Calculated properties

DFT-PBE predicts that w-boron nitride in P63mc, hexagonal has a volume of 6 Å³/atom. In experiments on BN (F-43m), the volume is 5.91 Å³/atom (diffraction). DFT-PBEsol gives Zr2HfTiO8 in Immm, orthorhombic a lattice constant a of 6.319 Å, a lattice constant b of 6.751 Å, a lattice constant c of 6.771 Å, a density of 6.171 g/cm³ and a mean distance to the nearest neighbour of 2.012 Å. HSE06@PBE gives GaAl2Sb3 in Imm2, orthorhombic (under uniaxial strain of +2.25% in the [010] direction, other dimensions fixed) a calculated band gap of 1.3 eV. DFT-PBE predicts that perovskite strontium cobaltate has a density of states within about 0.2 eV of the Fermi level of 0.683 states/eV per atom, a spin polarisation near the Fermi level of -74.33 % and a largest spin moment on one atom of 1.858 μB. Experimentally, SrCoO3 (Pm-3m) has an ordered moment of 2.5 μB (cubic perovskite, single crystal, for Co, high-pressure synthesis). SevenNet-0 (machine-learned potential) predicts that RuIrPtNi in Pmmm, orthorhombic has a shear modulus (Hill average) of 71.65 GPa, a Young's modulus (Hill average) of 198.1 GPa, a Poisson's ratio (Hill average) of 0.383, a longitudinal speed of sound in a polycrystal of 4.789 km/s, a transverse speed of sound in a polycrystal of 2.087 km/s and an elastic Debye temperature of 292.5 K. DFT-PBE gives HfS2 in Fd-3m (+2% biaxial strain in the (111) plane) an electron effective mass of 0.34 m_e. DFT-PBE predicts that Pb2SbNbO6 in Amm2, orthorhombic has a hole mass (harmonic mean over directions) of 0.475 m_e. DFT-PBE predicts that CaAl2Si2-type BaCd2As2 in P-3m1 has a formation energy of -0.7 eV/atom. DFT (r2SCAN) gives cubic perovskite strontium zirconium trioxide a calculated smallest direct gap of 4.198 eV. HSE06@PBE gives lithium selenoindate in I4/mcm, tetragonal a calculated smallest direct gap of 2.122 eV. Measurements on LiInSe2 (orthorhombic, Pna21) find a band gap of 2.86 eV (direct). DFT-PBE predicts that Sn3Si2C3 in Amm2, orthorhombic (at a pressure of 6 GPa) has a longest distance from Si to its first shell of neighbours of 2.599 Å and a change in volume of -7.927 %. DFT-PBE predicts that Hf2MoNbO8 in Amm2, orthorhombic (remark: doubtful: the run may have ended in a false, metastable or unconverged electronic or spin state) has a density of states within about 0.4 eV of the Fermi level of 0.612 states/eV per atom and a largest spin moment on one atom of 0.000 μB. GW (G₀W₀@PBE) gives ZrTiCo2Bi2 in P-4m2, tetragonal a calculated band gap of 0.9 eV. r2SCAN+rVV10 gives NiN6H12O4 in C2/m (+1.2% uniaxial strain along [010]) a longest distance from H to its first shell of neighbours of 1.022 Å and a mean transverse strain of -0.393 %. MACE-MPA-0 (machine-learned potential) predicts that TaAl in P4/mmm, tetragonal has a volume of 17 Å³/atom. DFT-PBE gives lithium cobalt dioxide in P4/mmm, tetragonal a magnetic moment of 0.6 μB/atom. DFT-PBE gives Nb2VN3 in P-6m2, hexagonal (at a pressure of 4 GPa) a density of states within about 0.2 eV of the Fermi level of 0.144 states/eV per atom. DFT-PBEsol predicts that In2AlAs3 in P3m1, trigonal (under uniaxial strain of -3% in the [1-100] direction, other dimensions fixed) has an energy relative to the unstrained cell of 8.715 meV/atom and a uniaxial stress, positive in tension of -3.395 GPa. PBE+D4 predicts that FeB-type LaSi in Pnma (at 3 GPa) has a density of states within about 0.2 eV of the Fermi level of 0.811 states/eV per atom. hybrid DFT (HSE06) gives Th2FeS5 in C2/c, monoclinic (moments aligned ferromagnetically) a largest spin moment on one atom of 3.541 μB. PBE+U gives SbFeO3 in R3c, rhombohedral (applied [11-20]–[0001] shear of +2.25%) a magnetic moment of 0.0 μB/atom. revPBE gives Na8SeS3 in Pm-3m, cubic a hole mass (harmonic mean over directions) of 0.992 m_e. PET-OMat-S (machine-learned potential) predicts that FePd3PtNi3 in P-4m2, tetragonal has a bulk modulus of 178 GPa. PET-OMAD-S (machine-learned potential) gives Cd2MgSe3 in P3m1 an elastic constant C44 of 11.94 GPa, a Poisson's ratio (Hill average) of 0.375, a longitudinal speed of sound in a polycrystal of 3.706 km/s, a transverse speed of sound in a polycrystal of 1.659 km/s and an elastic Debye temperature of 184.7 K.